DFT results

crystal  symmetry  case  theory  remark  result  experiment
Fe5Ir  Cmmm  -  N12  -  density of states within about 0.2 eV of the Fermi level 0.941 states/eV per atom; spin polarisation near the Fermi level 17.05 %; largest spin moment on one atom 2.495 μB  -
α-tungsten monoboride  -  -  r²SCAN  -  reflectance at 589 nm 62.38 %; refractive index at 589 nm 3.717; extinction coefficient at 589 nm 4.156; refractive index at 193 nm 2.452; extinction coefficient at 193 nm 2.639  -
CNiO₅  P1  spins 90° spiral  r²SCAN+rVV10  -  largest spin moment on one atom 1.482 μB; energy relative to the parallel start 0.204 meV per Ni atom  -
C₂SiTi  R3m  -  OFR2  -  density of states within about 0.2 eV of the Fermi level 0.379 states/eV per atom  -
AuBiMg  P6₃/mmc  -  PET-OMAD-S (machine-learned potential)  -  lowest optical phonon at the zone centre (negative if imaginary) 19.83 cm⁻¹  -
CH2ClI  Pna21  -1% biaxial strain in the (001) plane  r²SCAN  -  calculated band gap 3.7 eV  -
Ge₄HfMo₂Nb₃  Amm2  -  PET-OMat-S (machine-learned potential)  -  bulk modulus 173 GPa  -
FePt₂Zn  P4/mmm  +1.2% biaxial strain in the (001) plane  PBEsol  -  density of states within about 0.2 eV of the Fermi level 0.465 states/eV per atom; mean Fermi velocity 5.510 10⁵ m/s; spin polarisation near the Fermi level -40.84 %; largest spin moment on one atom 2.983 μB; orbital moment of the most magnetic element 0.063 μB; energy relative to the unstrained cell 3.190 meV/atom  -
C₁₀H₁₀O₄Te₂  P1̄  at 1 GPa  rVV10  doubtful  mean electron effective mass 1.61 electron masses  -
Bi₂CaO₈Sn  Cmmm  -  SevenNet-l3i5+D3(BJ) (machine-learned potential)  without LO-TO splitting  highest zone-center phonon frequency 644 cm⁻¹  -
Mn₄NbTi₃  Pmmm  -  PBEsol  -  formation energy -0.3 eV per atom  -
CdGeLi₂Te₄  I4̄2m  -  HSE06  -  calculated smallest direct gap 1.579 eV  -
magnesium thioindate  P6₃mc  -  rev-vdW-DF2  -  mean electron effective mass 0.15 electron masses  -
Al₃Hf₂Ru  P6₃/mmc  +1.2% uniaxial strain along [11-20]  PET-OMat-S (machine-learned potential)  -  volume 17 Å³ per atom  -
stannous oxide  Pmn2₁  +1.8% shear strain between [001] and [010]  rev-vdW-DF2  -  calculated smallest direct gap 2.066 eV  unstrained SnO (P4/nmm): smallest direct gap = 2.27 eV
Ti3PtS8  R-3m  at 1.5 GPa  rev-vdW-DF2  doubtful: the gap is so narrow that the bands may be crossed or inverted  calculated smallest direct gap 0.047 eV  -
Co₃Pt₇  C2/m  -  MACE-MPA-0 (machine-learned potential)  without LO-TO splitting  highest zone-center phonon frequency 198 cm⁻¹  -
Cs2InBiI6  Fm-3m  -1.5% biaxial strain in the (111) plane  GW (G₀W₀@r²SCAN)  -  calculated smallest direct gap 1.052 eV  -
MnPb₄  Fmmm  -  MACE-MPA-0 (machine-learned potential)  not the ground state  formation energy 0.2 eV per atom  -
AlB2-type tantalum diboride  P6/mmm  -  LDA+SOC  -  density of states within about 0.2 eV of the Fermi level 0.329 states/eV per atom; mean Fermi velocity 8.626 10⁵ m/s  -
rhombohedral BFO  R3c  +1.8% shear strain between [1-100] and [11-20]  r²SCAN  -  largest spin moment on one atom 3.879 μB; energy relative to the unstrained cell 0.640 meV/atom; shear stress 0.918 GPa  BiFeO3 (R3c): ordered moment = 3.9 μB (for Fe, give or take 0.2, including the spin that spreads onto neighbouring oxygen, at 5 K, by inelastic neutron scattering, on a single crystal)
LaPt5As  P4/mmm  -  OFR2  -  calculated band gap 0.0 eV  -
NbS₂Se₂W  Pm  +1.6% biaxial strain in the (001) plane  LDA  -  density of states within about 0.4 eV of the Fermi level 0.379 states/eV per atom  -
nickel titanium oxide  R32  -1.5% biaxial strain in the (0001) plane  PBEsol  not the ground state; doubtful: the gap is so narrow that the bands may be inverted  hole mass (harmonic mean over directions) 3.676 m_e  -